According to r²SCAN, Ba$_{2}$CuHgO$_{4}$ (Hg-1201) in P4/mmm has a net moment of 0.00 μB/atom.

At the r²SCAN level, the (103) surface of Fe$_{3}$Ni$_{4}$ in I4/mmm shows a surface energy of 2.49 J/m2.

At the r²SCAN+rVV10 level, Ba$_{2}$Ga$_{3}$Ge in P$\bar{6}$m2 shows a calculated band gap of 0.00 eV.

At the HSE level, β-zinc diphosphide in P2$_{1}$/c shows an energy of formation of -0.33 eV/atom. Experiment gives ZnP2 (phase not stated) a formation enthalpy of -101.7 kJ/mol, or -0.3513 eV/atom (298 K, relative to white phosphorus).

According to HSE, Ag$_{8}$Ta$_{3}$Nb$_{4}$AsO$_{24}$ in I4/mmm has a calculated band gap with spin-orbit coupling of 2.70 eV, a density of 7.70 g/cm³ and an energy above competing phases of 91 meV/atom.

According to the study of a defect (r²SCAN, against HSE06's band edges), the Co$_{i}$ defect in La$_{3}$Ga$_{5}$O$_{12}$ (lanthanum gallium garnet) in Ia$\bar{3}$d has a defect's formation energy in mid-gap, under the growth that favours it of 1.83 eV and an interstitial's formation energy in mid-gap, from its element of 1.83 eV.

According to r²SCAN+U, double perovskite Sr$_{2}$CrSbO$_{6}$ in I4/m has a largest atomic moment of 2.43 μB, a magnetisation of 0.00 T and a lead of parallel spins over the best other order of -3 meV per magnetic atom. Experiment gives Sr2CrSbO6 (P-1) an ordered moment of 2.368 μB (for Cr, 2 K, neutron powder diffraction).

At the r²SCAN level, Hf$_{4}$GaSi in P4/mcc shows a shear modulus of 92 GPa and a Young's modulus of 226 GPa.